Computed values

1. SrAuF5 (P-1): SevenNet-0 (machine-learned potential) wavenumber of the lowest-lying optical phonon at the Brillouin zone centre (negative if imaginary) 46.38 cm-1
2. LiScTe2 (P-3m1, no. 164): LDA cell volume per atom 23.8 Å^3/atom
3. Na2ZrO3 (C2/c, no. 15), on the lattice of Na2TiO3: PBEsol ε_s 6.5
4. MoB2 (I41/amd, no. 141), on the lattice of TaB2: r²SCAN bulk resistivity × MFP, c direction 10.55 10⁻¹⁶ Ω m²
5. Cu2HgGeSe2Te2 (Fmm2, no. 42), +1.6% biaxial strain in the (010) plane, other dimensions held: PET-OMAD-S (machine-learned potential) energy relative to the unstrained structure 4.968 meV atom⁻¹, average in-plane normal stress (+ tensile, − compressive) 1.885 GPa
6. ZnGa2 (Fm-3m, no. 225): PET-OMat-S (machine-learned potential) formation enthalpy 0.02 eV per atom
7. Mg4Sn3GeN8 (P1, no. 1): SOGGA cell volume per atom 13.3 Å^3/atom
8. CdZn2STe2 (I-4m2, no. 119): r²SCAN cell volume per atom 27.3 Å^3/atom
9. Ta2MoSi2 (P4/mbm, no. 127): PBEsol bulk modulus B 230 GPa
10. TaWSi2C4 (P3m1, no. 156): PBEsol formation enthalpy 0.11 eV per atom
11. Sr2SnO2SeS (Cm, no. 8), +1% biaxial strain in the (100) plane: SCAN0 calculated direct band gap 4.055 eV
12. MgCd2S2Te (P3m1, no. 156), +4.5% biaxial strain in the (0001) plane, other dimensions held: SevenNet-l3i5 (machine-learned potential) wavenumber of the lowest-lying optical phonon at the Brillouin zone centre (negative if imaginary) 37.88 cm-1
13. BaNiBiO6 (P312, no. 149), on the lattice of BaPtBiO6: MACE-MPA-0 (machine-learned potential) wavenumber of the lowest-lying optical phonon at the Brillouin zone centre (negative if imaginary) 56.55 cm-1
14. NaLiTe (F-43m, no. 216): PET-MAD-S 1.6 (machine-learned potential) cell volume per atom 27.6 Å^3/atom; vs experiment: NaLiTe (Pnma): volume = 25.07 Å³/atom (diffraction)
15. ScGa4AlSb6 (P3m1, no. 156): r²SCAN formation enthalpy -0.28 eV per atom
16. MgBeCu2F8 (P-1, no. 2): PBEsol magnetization M 0.17 Bohr magnetons per atom
17. Mg3N2 (R-3c), +0.5% uniaxial strain along [0001]: PET-MAD-S 1.6+D3(BJ) (machine-learned potential) mean phonon thermal conductivity κ_ph at a temperature of 300 K 16.37 W/m·K, lattice thermal conductivity perpendicular to the c axis at 300 K 15.62 W/m·K, κ_L,c(300 K) 17.86 W/m·K, κ_l,avg (300 K, no isotope scattering) 17.06 W/m·K
18. Fe2Co3Ge (P-3m1, no. 164), -3% uniaxial strain along [0001]: r2SCAN+rVV10 magnetization M 1.81 Bohr magnetons per atom
19. VCr3Se5S (P1): r²SCAN magnetization M 1.10 Bohr magnetons per atom
20. V3NbRu2 (P4/mmm, no. 123): PET-OMAD-S (machine-learned potential) cell volume per atom 13.7 Å^3/atom
21. NiCo2Al3 (P4/mmm): r²SCAN mean density of states in a window of roughly ±0.2 eV centred on E_F 0.573 states/eV per atom
22. Ta2MoWC3 (R3m): SCAN mean density of states in a window of roughly ±0.2 eV centred on E_F 0.452 states/eV per atom
23. NbPdGe (P63/mmc, no. 194): PBEsol mean density of states in a window of roughly ±0.2 eV centred on E_F 0.610 states/eV per atom, modulus of rigidity (Hill average) 65.49 GPa, E_VRH 176.6 GPa, C11 308.0 GPa, C12 174.8 GPa, C13 134.7 GPa
24. LiMgGaO3 (Imm2): PBEsol formation enthalpy -2.28 eV per atom